Within GGA-PBEsol, a Ti-for-Y substitution in Y₂Ge₂O₇ (C2/m) (on 1 of 6 sublattice sites) is found to have a net magnetic moment of the simulation cell (spin only) of 1 μ_B and a max. atomic spin moment ms of 0.834 μ_B. Within HSE06@PBE, an atomically thin sheet of 1T-SnSe₂ (P3̄m1) (1L) is found to have a calculated lowest direct bandgap of 1.755 eV. Experiment gives bulk SnSe2 (P-3m1) a smallest direct gap of 1.62 eV (optical measurement). Within PET-MAD-S 1.6 (machine-learned potential), the (0001) β-MoSi₂ surface (P6₂22) (film 6.6 angstroms in thickness) is found to have a surface energy γ of 2.02 J/m^2. Within GGA-PBE, a (101̄0) thin film of Ti (thickness ~11 Å, Ta replacing the outermost Ti atoms) is found to have an electronic density of states near the Fermi level (within about 0.2 eV) of 1.291 states/eV per atom. W₁₄TaMo (I4̄2m) was studied in r²SCAN, where its average volume per atom equals 16.3 Å^3/atom. Within rev-vdW-DF2, GaBS₂ (P6̄m2) (-1.2% biaxial strain in the (0001) plane, indexed on the ordered cell) is found to have a calculated widest DOS gap near the Fermi level EF of 1.344 eV and a calculated energy gap between occupied and unoccupied states of 1.344 eV. The (11-20) surface of Al2PAs (R3m) (9.9 Å film) was studied in PBEsol+D3(BJ), where its ionization energy equals 5.42 eV. Within GGA-PBEsol, the (0 0 1) CrB-type NbB surface (film 9.5 angstroms in thickness) is found to have an electronic density of states near the Fermi level (within about 0.2 eV) of 0.302 states/eV per atom. A vanadium-for-Ti substitution (site 1 of 2) in LiTi₃S₆ (P3̄m1) (on 1 of 12 sublattice sites) was studied in PBE+D3(BJ), where its electronic density of states near the Fermi level (within about 0.4 eV) equals 0.368 states/eV per atom, its spin polarization near the Fermi level equals 14.54 %, its net magnetic moment of the simulation cell (spin only) equals 2.127 μ_B and its max. atomic spin moment ms equals 1.379 μ_B. the (1 1 0) zinc blende ZnSe surface (F4̄3m) (film 4.0 angstroms in thickness) was studied in CHGNet 0.3.0+D3(BJ) (machine-learned potential), where its surface energy γ equals 0.44 J/m^2. Experimentally, the (110) surface of ZnSe (F-43m) has a surface energy of 0.6 J/m² ((110) face, fracture energy, fracture experiments). Within GGA-PBEsol, the (1 0 0) Pb₅Se₄Te surface (C2/m) (film 12.6 angstroms in thickness) is found to have a surface energy γ of 0.44 J/m^2. Within PET-OMat-S (machine-learned potential), Fe2NiNO (I4mm) (remark: doubtful: it relaxed to a cell whose proportions differ from the given one's by over 8%) is found to have a bulk elastic modulus of 98 GPa. Within GGA-PBEsol, a (010) thin film of NbMn (slab thickness ca. 11 Å, Miller indices {110} referred to the underlying cubic lattice) is found to have a net spin moment of 0.36 μ_B/atom. Within vdW-DF-C09, molybdite (MoO₃) is found to have an enthalpy of formation of -2.06 eV/atom. When it is measured, the formation enthalpy is -1.95 eV/atom. Within PW91, a Si-for-As substitution in Na₃AsS₄ (I4̄3m) (on 1 of 4 sublattice sites) (remark: doubtful: it includes the strain energy of another functional's geometry) is found to have a substitution energy E_sub of -0.99 eV. Within revTPSS, CoCu (P4/mmm) is found to have an electronic density of states near the Fermi level (within about 0.4 eV) of 0.837 states/eV per atom, a spin polarization near the Fermi level of -63.36 % and a max. atomic spin moment ms of 1.711 μ_B. Within GGA-PBEsol, Cs₂SnI₃Cl₃ (Fmm2) (remark: doubtful: it includes the strain energy of another functional's geometry) is found to have an enthalpy of formation of -1.34 eV/atom. Within GGA-PBE, HfN (P6₃/mmc) (remark: doubtful) is found to have a ⟨vF⟩ of 4.981 10⁵ m/s. the (1 1 0) CuAl₇ surface (Pmmm) (film 9.1 angstroms in thickness) was studied in GGA-PBEsol, where its mean nearest-neighbour distance equals 2.709 Å, its extent of the slab's atomic coordinates along the surface normal equals 7.066 Å and its minimum atomic pair distance r_min equals 2.576 Å. Within AM05, a Pd-for-Co substitution in B2 CoFe (dopant: Pd, 25%) (remark: doubtful) is found to have an electronic density of states near the Fermi level (within about 0.4 eV) of 0.921 states/eV per atom and a spin polarization near the Fermi level of -67.15 %. W2Si3Ge (Amm2) was studied in GGA-PBE, where its enthalpy of formation equals -0.21 eV/atom. Within GGA-PBE, an atomically thin sheet of Pb₄SSe₂Te (remark: doubtful) is found to have an electron affinity (EA) of 3.27 eV. Within GGA-PBEsol, neutral Si on the C site (site 2 of 5) in SnSi₄C₅ (P3m1) (calculated in a cell of 40 atoms) is found to have a mean outward NN displacement Δr around the defect of 0.225 Å and a largest displacement magnitude among host-lattice atoms of 0.292 Å. W₂SnMoS₈ (Pmm2) was studied in HSE, where its calculated band gap equals 0.00 eV.